r²SCAN+rVV10 predicts that D019 WCo3 [P63/mmc] (-1% uniaxial strain along [0001]) has a theoretical VBM–CBM gap of 0.0 eV.
LDA predicts that TaNb3S8 [C2/m] has a formation energy from the elements of -1.4 eV atom⁻¹.
HSE06 gives AlNbTi [P6<sub>3</sub>/mmc] (sheared by +2.4% between the [11-20] and [1-100] axes) a DOS near E<sub>F</sub> (about ±0.2 eV) of 0.290 states/eV per atom, a strain energy E<sub>s</sub> of 2.780 meV per atom and a shear stress τ of 2.272 GPa.
r²SCAN+D3(BJ) gives CuLiNaPS<sub>4</sub> [I-4] (biaxial ε<sub>∥</sub> = -1.6%, (001) plane) a total (electronic + ionic) dielectric constant of 8.
vdW-DF3-opt1 predicts that Cd<sub>2</sub>Ni<sub>2</sub>PdZn [I4mm] has a DOS near E<sub>F</sub> (about ±0.4 eV) of 0.413 states/eV per atom.
HSE06 gives CN<sub>3</sub>Ti<sub>2</sub>W<sub>2</sub> [Pmm2] a volume per atom of 10 Å^3/atom.
PBEsol gives tungsten dinitride (WN<sub>2</sub>) [Fd-3m] (biaxial ε<sub>∥</sub> = +2.4%, (001) plane) (remark: without LO-TO splitting) an ω<sub>max</sub>(Γ) of 1207 cm⁻¹.
HSE06 gives Be2Zn4S2TeSe3 [C2] a theoretical VBM–CBM gap of 2.8 eV.
LDA gives ISe<sub>2</sub> [C2/m] a lowest zone-centre optic mode frequency (negative when imaginary) of 42.31 cm⁻¹.
PET-OMat-S (machine-learned potential) predicts that Ca<sub>2</sub>CuIn [P4/mmm] (remark: without LO-TO splitting) has an ω<sub>max</sub>(Γ) of 167 cm⁻¹.
EV93 gives Cu<sub>2</sub>InO<sub>4</sub>Sc [C2/m] (lattice parameters set to Cu<sub>2</sub>InAlO<sub>4</sub> values) a theoretical VBM–CBM gap of 1.7 eV.
HSE03 predicts that MnNb<sub>5</sub> [P4/mmm] has a DOS near E<sub>F</sub> (about ±0.4 eV) of 0.832 states/eV per atom.
r2SCAN gives magnesium tin nitride (MgSnN<sub>2</sub>) [Pna2<sub>1</sub>] a theoretical VBM–CBM gap of 1.6 eV. When MgSnN2 (alloy, Fm-3m) is measured, the band gap is 2.3 eV.
HSE06 gives Hg<sub>2</sub>InKSe<sub>4</sub> [I222] a theoretical lowest direct band-gap energy E<sub>dir</sub> of 2.400 eV.
HSE06 predicts that AlCoIrTi [F-43m] has a bulk modulus of 200 GPa.
PBEsol predicts that ordered GeS<sub>0.6</sub>Se<sub>0.4</sub> [C2/m] has an arithmetic mean of the Voigt and Reuss shear moduli of 49.56 GPa, a modulus of elasticity (Hill average) of 119.9 GPa, a polycrystalline Poisson's ratio ν (Hill average) of 0.210, a longitudinal acoustic velocity (polycrystalline average) of 5.132 km s⁻¹, an isotropic aggregate V<sub>S</sub> of 3.110 km s⁻¹ and an elastic Debye temperature θ<sub>D</sub> of 376.9 K.
optB86b-vdW+SOC gives Ni<sub>2</sub>O<sub>4</sub>Pd [Cmmm] (remark: not the ground state) a DOS near E<sub>F</sub> (about ±0.4 eV) of 0.410 states/eV per atom, a largest single-site spin moment (m<sub>max</sub>) of 1.426 μB and a maximum absolute local orbital moment of 0.149 μB.
BLYP predicts that Ag<sub>2</sub>Cu<sub>2</sub>S<sub>4</sub>Ti [I-42m] has a formation energy from the elements of -0.6 eV atom⁻¹.
DD-r²SCANH gives AcNaSe<sub>2</sub>Sr<sub>2</sub>Te<sub>2</sub> [P2/m] a theoretical lowest direct band-gap energy E<sub>dir</sub> of 2.714 eV.
r2SCAN predicts that C<sub>3</sub>Si<sub>2</sub>Ta [P3m1] (uniaxially strained by +2% along [0001]) has a volume per atom of 12 Å^3/atom.
r2SCAN gives dicobalt carbide (Co<sub>2</sub>C) [Pnnm] (biaxial ε<sub>∥</sub> = -2.25%, (001) plane) a theoretical VBM–CBM gap of 0.0 eV.
PBEsol gives CGe<sub>8</sub>Si [Imm2] (biaxial ε<sub>∥</sub> = -3.6%, (001) plane) a volume per atom of 19 Å^3/atom.
PBEsol0 predicts that ordered Mg<sub>0.5</sub>Cd<sub>0.5</sub>Te [P-4m2] (biaxial ε<sub>∥</sub> = +3%, (001) plane) has a theoretical lowest direct band-gap energy E<sub>dir</sub> of 2.615 eV.
r2SCAN predicts that Nb4CN [C2/m] has a resistivity ρ at 300 K of 21 uOhm cm.
revTPSS gives Mo<sub>2</sub>PdSe<sub>3</sub>Te<sub>3</sub> [R3] (remark: doubtful: it includes the strain energy of another functional's geometry) a formation energy from the elements of -0.1 eV atom⁻¹.
PBEsol predicts that I<sub>6</sub>K<sub>2</sub>LaTl [R3] has a volume per atom of 47 Å^3/atom.
PBEsol gives La<sub>5</sub>Te [P4/mmm] (remark: without LO-TO splitting) an ω<sub>max</sub>(Γ) of 130 cm⁻¹.
sX-LDA gives wurtzite InAs [P63mc] (-3% biaxial strain in the (0001) plane) a theoretical VBM–CBM gap of 0.2 eV. When InAs (wurtzite, P63mc) is measured, the band gap is 0.44 eV (nanostructure, 300 K, polarized photocurrent spectroscopy).
HSE06 predicts that Al<sub>3</sub>AsInP<sub>2</sub>Sb [Amm2] has a theoretical VBM–CBM gap of 0.6 eV.
SevenNet-l3i5 (machine-learned potential) gives Hg<sub>2</sub>MgO<sub>5</sub>Zn<sub>2</sub> [R3m] an arithmetic mean of the Voigt and Reuss shear moduli of 26.47 GPa, a modulus of elasticity (Hill average) of 73.08 GPa, an elastic stiffness c11 of 135.2 GPa, an elastic stiffness c12 of 75.18 GPa, an elastic stiffness c13 of 75.46 GPa and an elastic stiffness c33 of 210.0 GPa.
HSE06+BSE gives Br<sub>2</sub>ClRb<sub>3</sub> [P-3m1] an E<sub>b</sub>^exc of the direct-exciton ground state of 1.116 eV, a lowest dipole-allowed exciton energy of 4.366 eV and a RI at 589 nm (incl. excitons) of 1.732.
r2SCAN predicts that AuBrRb<sub>2</sub> [Cmcm] has a CBM effective mass of 0.58 m₀.